Ga$_6$P$_5$As [P3m1], +2% biaxial strain parallel to (0001), zero out-of-plane strain; revPBE; ΔE vs. the undeformed cell: 9.009 meV per atom; mean in-plane stress σ$_∥$ (positive = tensile): 3.114 GPa
cubic germanium monoselenide, at a pressure of 2 GPa; r2SCAN; lattice parameter along the a axis: 5.560 Å; volumetric mass density: 5.857 g/cm^3; mean NN distance: 2.780 Å; smallest first-neighbour distance of selenium: 2.780 Å; maximum first-shell Se–neighbour separation r$_{max}$: 2.780 Å; volumetric change: -2.976 %; vs experiment: GeSe (Pnma) at ambient pressure: density 5.6 g/cm³; GeSe (high-temperature cubic B1, Fm-3m) at ambient pressure: a = 5.73 Å
CdPd$_2$Ca [Fm$\bar{3}$m]; LDA (VWN); calculated VBM–CBM gap: 0.00 eV
MoNbGe$_2$Si$_2$ [F222]; PBEsol (remark: doubtful: it includes the strain energy of another functional's geometry); formation energy: -0.39 eV per atom
fcc aluminum, input structure in space group R$\bar{3}$m; EAM (force field); shear modulus (VRH average): 25.65 GPa; Hill-averaged Young's modulus: 69.05 GPa; ΔE vs. HCP: -1.16 meV per atom; vs experiment: shear modulus 25 GPa (fcc, 298 K), Young's modulus 70 GPa (fcc)
Mg3Zn5O8 [P3m1], P3m1 order with 38% unlike pairs; PBEsol; volume per atom: 11.9 Å³/atom
GaMnSe$_2$I [P2/m]; HSE06; largest single-site spin moment (m$_{max}$): 4.479 μB
ordered Sc$_{0.8}$In$_{0.2}$N [R$\bar{3}$m], (0001)-plane biaxial strain: -1.5%; PET-OMAD-S (machine-learned potential); volume per atom: 11.2 Å³/atom
Pt$_2$Co$_4$RhPd [P2/m]; MACE-MPA-0 (machine-learned potential); compression modulus: 214 GPa
ordered ZnSe$_{0.5}$Te$_{0.25}$S$_{0.25}$ [Pmm2]; PBEsol; relative energy vs. I$\bar{4}$2m ordering: 4.291 meV per atom
cubic BaZrO3 [Pm-3m]; AM05; volume per atom: 14.8 Å³/atom; vs experiment: volume 14.73 Å³/atom (diffraction)
MoSSe [Cm]; PBE+D3(BJ); volume per atom: 18.5 Å³/atom
ordered Rb$_{0.5}$K$_{1.5}$VO$_3$ [P6$_3$/mcm]; r2SCAN; calculated k-mesh bandgap (can be wider than the actual bandgap, values under 0.1 eV given as 0): 0.00 eV
CrMn$_5$O$_8$ [P1]; PBE+U; largest single-site spin moment (m$_{max}$): 4.560 μB
CuSb4 [Ccce]; PBE (remark: doubtful: it includes the strain energy of another functional's geometry); formation energy: 0.16 eV per atom
FeNbP [F$\bar{4}$3m]; PBEsol; elastic stiffness c44: 112.5 GPa; ν (Hill average): 0.288; longitudinal sound speed in the polycrystalline material: 7.288 km/s; aggregate shear-wave velocity V$_S$: 3.977 km/s; Debye temperature Θ$_D$ from the average sound velocity: 549.7 K